GGA-PBEsol run on AlWTiHf₂N₅ (space group Imm2, no. 44), uniaxial strain ε = -2% along [010] finished: DOS near E_F (about ±0.2 eV) = 0.387 states/eV per atom, energy relative to the unstrained structure = 7.891 meV per atom, axial stress under uniaxial loading (tensile positive) = -12.60 GPa
GAM run on W₂Mo₂CrN₅ (space group P3m1, no. 156) finished: DOS near E_F (about ±0.2 eV) = 0.712 states/eV per atom
MS2 run on Zr₃PtNiCuAl₃ (space group P6̄, no. 174) finished: theoretical E_gap = 0.00 eV
r²SCAN run on Fe5Ga2Ge (space group I4/mmm) finished: net magnetic moment μ = 1.35 μ_B/atom
HSE run on CoFe₇ (space group Fm3̄m, no. 225) finished: DOS near E_F (about ±0.2 eV) = 0.645 states/eV per atom, electron spin polarization in an energy window around E_F = -63.54 %, maximum site-projected spin moment = 3.177 Bohr magnetons
N12 run on Cs₄PtO₄ (space group C2/m, no. 12) finished: theoretical E_gap = 0.00 eV
GGA-PBEsol run on V₅Ag₇ (space group C2/m, no. 12) finished: average nearest-neighbor distance at the 12-coordinate Ag site = 2.825 Å
PET-OMAD-S (machine-learned potential) run on Ga₅N₃P₂ (space group R3m, no. 160) finished: formation energy = -0.30 eV atom⁻¹
HSE06+D3 run on C5H5NO3S (space group P21/c), at 3 GPa (remark: doubtful) finished: harmonic mean of the directional hole effective masses = 4.690 mₑ
PET-MAD-S 1.6+D3(BJ) (machine-learned potential) run on C8H9NOSe (space group P-1), at 1.5 GPa finished: volume = 9.0 Å3/atom
GGA-PBEsol run on IrSi (space group P2₁/c, no. 14), -2.4% equibiaxial strain in (001) finished: DOS near E_F (about ±0.2 eV) = 0.118 states/eV per atom, energy relative to the unstrained structure = 20.44 meV per atom, average in-plane stress (σ_xx + σ_yy)/2 (tensile > 0) = -10.06 GPa
EAM (force field) run on ZrTaCoNi₃ (space group Cc, no. 9) finished: shear modulus (VRH average) = 67.57 GPa, Young's modulus (Voigt–Reuss–Hill average) = 177.9 GPa, maximum zone-centre phonon frequency ω_max of the modelled cell = 397.8 cm⁻¹, energy difference ΔE with respect to the R3m ordered configuration = -0.057 meV per atom, Poisson's ratio ν_H in the Hill approximation = 0.317, longitudinal sound velocity v_l (polycrystalline) = 4.853 km/s
MACE-MPA-0 (machine-learned potential) run on Ir₃Sn₄ (space group R3̄m, no. 166) finished: elastic stiffness coefficient c44 = 64.51 GPa, Poisson's ratio ν_H in the Hill approximation = 0.372, longitudinal sound velocity v_l (polycrystalline) = 4.110 km/s, transverse sound velocity v_t of the polycrystalline aggregate = 1.853 km/s, elastic Debye temperature θ_D = 226.9 K
GGA-PBEsol run on CsLiHgF₆ (space group P3̄1m, no. 162) (remark: doubtful: two programs disagree under PBEsol) finished: energy difference ΔE with respect to the P312 ordered configuration = 116.2 meV per atom
optB88-vdW run on B₂NAs (space group P3m1, no. 156) (remark: doubtful: it includes the strain energy of another functional's geometry) finished: formation energy = 0.29 eV atom⁻¹
r²SCAN run on Ge4SiC (space group P3m1), -2% biaxial strain in the (0001) plane finished: DOS near E_F (about ±0.2 eV) = 0.128 states/eV per atom, energy relative to the unstrained structure = 9.862 meV per atom, average in-plane stress (σ_xx + σ_yy)/2 (tensile > 0) = -4.092 GPa
HSE run on ordered MgHf₀.₅Zr₀.₅RhGa (space group P4̄m2, no. 115), P4̄m2-type order, 100% pairs of dissimilar atoms finished: DOS near E_F (about ±0.4 eV) = 0.357 states/eV per atom
GGA-PBEsol run on orthorhombic KAlO₂, -0.8% equibiaxial strain in (001) finished: low-frequency dielectric constant = 8.0
optPBE-vdW run on Y₆RuO₁₂ (space group R3̄, no. 148) finished: DOS near E_F (about ±0.4 eV) = 0.265 states/eV per atom, electron spin polarization in an energy window around E_F = 74.23 %, maximum site-projected spin moment = 1.344 Bohr magnetons
LDA run on Cu₂SiTe₃ (space group Cm, no. 8), Imm2-ordered (remark: doubtful: it includes the strain energy of another functional's geometry) finished: energy difference ΔE with respect to the Cc ordered configuration = 0.683 meV per atom
optPBE-vdW run on Ti₂FeCu₉ (space group P4/mmm, no. 123) finished: DOS near E_F (about ±0.4 eV) = 1.283 states/eV per atom, electron spin polarization in an energy window around E_F = -17.71 %, maximum site-projected spin moment = 2.549 Bohr magnetons
HSE06+D3 run on C₆N₆O₃ (space group P2₁, no. 4) finished: volume = 13.4 Å3/atom
r²SCAN run on LiHf₂Cl₆ (space group P3̄1m, no. 162), at p = 0.5 GPa finished: DOS near E_F (about ±0.2 eV) = 0.787 states/eV per atom
r²SCAN run on HfGe2 (space group Cmcm), -1% uniaxial strain along [001] finished: unit-cell parameter a = 3.793 Å, unit-cell edge length b = 15.07 Å, lattice parameter c = 3.706 Å, ρ = 10.15 g/cm³, average nearest-neighbor distance ⟨d_NN⟩ = 2.656 Å, smallest first-neighbour distance of hafnium = 2.747 Å; vs observed: HfGe2 (Cmcm): a = 3.793 Å (polycrystal, powder X-ray diffraction, on the paper's own axes)